Computed values

formula	symmetry	case	functional	remark	result	experiment
double perovskite MgLa2RhO6	-	(010) surface, t_film = 8.4 Å	r2SCAN	-	electron affinity 5.03 eV	-
tetragonal zirconium nickel gallium antimonide (Zr2Ni2GaSb)	I-42d	(110) surface, t_film = 4.2 Å	LDA	doubtful: it includes the strain energy of another functional's geometry	surface energy 2.01 J/m²	-
Pt3 S2 Se6 Sn1	-	neutral Se-site vacancy (V_Se) (site 6 of 6) in a sheet, 36-atom simulation cell	HSE06	-	height between the outermost atoms 3.109 Å; mean outward shift of the defect site's first shell of neighbours -0.003 Å; largest shift of a host atom 0.087 Å	-
Hf2Si	I4/mcm	(100) surface, 6.5 Å film	PBEsol	-	work function 2.99 eV	-
orthorhombic V-W-Mo compound VW5Mo6	Immm	neutral vanadium-on-Mo antisite (next to 1 V and 7 W), 24-atom cell, chemical potentials of the pure elements	MS0	doubtful: it includes the strain energy of another functional's geometry	formation energy -0.31 eV	-
TaCo4Al5	P4/mmm	(101) surface, 8.3 Å film	PBEsol	-	work function 4.15 eV	-
epsilon-indium monoselenide	-	substitutional Au impurity at the Se site (Au_Se) (site 1 of 2), 1 out of 16	HSE06+D3(BJ)	doubtful	calculated widest gap near the Fermi level 0.881 eV; net spin moment of the cell 0.500 μB; largest spin moment on one atom 0.050 μB	undoped InSe (P-6m2): band gap 1.31 eV (4 K, near-band-edge photoluminescence peak)
tetragonal Mg-Ag-In compound Mg3AgIn12	P4/mmm	substitutional Ga impurity at the In site (Ga_In) (site 2 of 5), 8.33% Ga doping	HSE06	-	density of states within about 0.4 eV of the Fermi level 0.344 states/eV per atom	-
rhombohedral Ru-Ni-Al compound Ru6NiAl7	R-3	substitutional Sn impurity at the Al site (Sn_Al) (next to 2 Ni and 6 Ru), 1 out of 14	r2SCAN	-	lattice constant a 11.19 Å; lattice constant c 5.153 Å; mean distance from the doped site to its 8 nearest neighbours 2.613 Å; change in volume per atom 1.841 %	-
monoclinic bismuth indium telluride (BiInTe3)	P2_1/m	-	PET-OMat-S+D3(BJ) (machine-learned potential)	-	volume 37.7 Å³ per atom	-
hexagonal Fe-Pd compound FePd3	P6_3/mmc	neutral B interstitial (B_i), 24-atom simulation cell, Fe-rich chemical potentials	MACE-MPA-0 (machine-learned potential)	-	formation energy -0.02 eV	-
monoclinic Bi1 La1 O9 Sc3 Y1	Cm	-	SevenNet-0+D3(BJ) (machine-learned potential)	-	highest zone-centre vibration of the computed cell 621.6 cm⁻¹; energy of mixing from LaY2Sc3O9 and LaBi2Sc3O9 in the Cm structure -1.943 meV/atom	-
hexagonal neptunium triiodide (NpI3)	P6_3/m	-	r2SCAN	not the ground state	net magnetic moment 1.00 μB per atom	-
cubic magnesium rhodium silicide (MgRh2Si)	Fm-3m	neutral Mg-site vacancy (V_Mg), 32-atom simulation cell	HSE06	-	density of states within about 0.4 eV of the Fermi level 0.147 states/eV per atom	-
triclinic Ag2 Ge1 S3 Se1 Sr1	P1	substitutional P impurity at the S site (P_S) (site 3 of 3), 1 out of 12	r2SCAN	-	lattice constant a 6.185 Å; lattice constant b 6.237 Å; lattice constant c 6.277 Å; mean distance from the doped site to its 3 nearest neighbours 2.382 Å; change in volume per atom -0.691 %	-
arsenopyrite-type FeAsTe	-	-	r2SCAN	-	calculated band gap 0.91 eV	-